Bi4Se4Br3Cl in Cm, #8 by HSE06+D3(BJ) => calculated min. direct gap 1.924 eV
HfS2 in P21/c by HSE06 => calculated min. direct gap 2.029 eV
ZnIn3PTe4 in P1, #1 by HSE06 => calculated min. direct gap 1.585 eV
AgAl2AsSe2 in I-4m2 by LC-ωPBE => calculated min. direct gap 6.751 eV
CoSbS (cobalt antimony sulfide) in Pmn21, #31, at the lattice parameters of CoAsS by HSE12s (remark: doubtful) => calculated min. direct gap 1.330 eV [expt.: CoSbS (Pbca): band gap 0.69 eV (undoped, from high-temperature resistivity, Arrhenius fit of resistivity)]
Cd3Be3S2Se4 in P3m1, #156 by B3LYP => calculated min. direct gap 2.348 eV
GaRhF6 in R-3, #148 by rev-vdW-DF2 => calculated min. direct gap 1.613 eV
NaYIn2Cl6 in R3, #146 by GW (G0W0@HSE06) => calculated min. direct gap 6.040 eV
CaSr2As2 in P-3m1, #164 by GW (G0W0@r2SCAN) => calculated min. direct gap 1.473 eV
GeSi4C5 in P3m1, #156 by GFN1-xTB (tight binding) => calculated min. direct gap 3.070 eV
RaSnF6 in R-3, #148, under 12 GPa by HSE06 => calculated min. direct gap 7.904 eV
Sr2ZnO2Br2 in C2/m, #12, (100)-plane biaxial strain: -0.5% by LDA => calculated min. direct gap 3.853 eV
K2CdZnF6 in Fm-3m, #225 by MS2 => calculated min. direct gap 3.482 eV
AuRhS2 in R-3m, #166 by TASK => calculated min. direct gap 1.548 eV
BaCaO2 in P4/mmm, #123 by GW (G0W0@r2SCAN) => calculated min. direct gap 3.982 eV
SrNbNO2 in I4cm, #108, +1% axial strain along [110] at fixed cross-section by HSE06 => calculated min. direct gap 2.913 eV, strain energy Es 1.163 meV per atom, uniaxial stress (tension positive) 2.805 GPa [expt.: unstrained SrNbNO2 (perovskite, I4/mcm): band gap 1.8 eV (powder, UV-vis diffuse reflectance spectroscopy)]
YTlSnI6 in P312, #149 by BLYP => calculated min. direct gap 2.842 eV
At2Cl in C2, #5, at the lattice parameters of At2Br by LDA => calculated min. direct gap 0.565 eV
MgS (magnesium sulfide) in P63mc, #186 by r²SCAN => calculated min. direct gap 4.142 eV
ScInAl2N4 in P2/m by M06 => calculated min. direct gap 3.923 eV
AlB2N3 in Cm, #8 by RS-DDH => calculated min. direct gap 4.994 eV
NaLi2AgI4 in I-42m, #121 by r2SCAN+SOC => calculated min. direct gap 3.457 eV
Al3BP3As in Pmm2, #25, (001)-plane biaxial strain: -1.5% by r²SCAN => calculated min. direct gap 1.107 eV
RhGaS in Pmn21, #31, +2% axial strain along [010] at fixed cross-section by AM05 => calculated min. direct gap 0.497 eV
AsS2 in C2/m, #12 by rVV10 => calculated min. direct gap 1.163 eV
CdHgS2 in C2, #5, biaxially strained by +2.4% in the (010) plane, cell otherwise fixed by LDA => calculated min. direct gap 0.691 eV
zircon-type lutetium phosphate, -3% [001] uniaxial strain by optB88-vdW => calculated min. direct gap 6.315 eV [expt.: unstrained LuPO4 (I41/amd): band gap 8.27 eV (approximate value)]
In4GaP3As2 in R3m, #160 by r²SCAN => calculated min. direct gap 0.333 eV
CsK4CuO2Se in P4/mmm, #123, -1.5% [001] uniaxial strain by r2SCAN+D3(BJ)-ATM => calculated min. direct gap 1.528 eV
LuTlS2 in R-3m, on the lattice of LuTlSe2 by SCAN => calculated min. direct gap 2.757 eV
SrMgTl2Cl6 in R-3 by HSE06 => calculated min. direct gap 5.410 eV, Voigt–Reuss–Hill shear modulus 8.71 GPa, Young's modulus (Voigt–Reuss–Hill average) 23.35 GPa, c11 39.27 GPa, c12 22.11 GPa, c13 16.35 GPa
orthorhombic MgGeN2 in Pna21 by GGA-PBEsol => calculated min. direct gap 2.737 eV [expt.: MgGeN2 (Pna21): band gap 4.28 eV (film, optical transmittance)]